Simulation summary

titanium palladium silicide (TiPdSi) (P-6m2); vdW-DF3-opt1; calculated band gap 0.00 eV
hafnium vanadium carbide (Hf₃VC₄) (I4/mmm); r²SCAN; volume 11.7 Å³/atom
Nb-Mo compound Nb₅Mo₃ (P4/mmm), (100) plane strained biaxially by -2%; r2SCAN+D3(BJ)-ATM; calculated band gap 0.00 eV
C54 TiSi₂ (Fddd), (001) plane strained biaxially by -1.2%; MACE-MPA-0 (machine-learned potential); volume 13.7 Å³/atom; vs measured: unstrained TiSi2 (Fddd): volume = 14.14 Å³/atom (diffraction)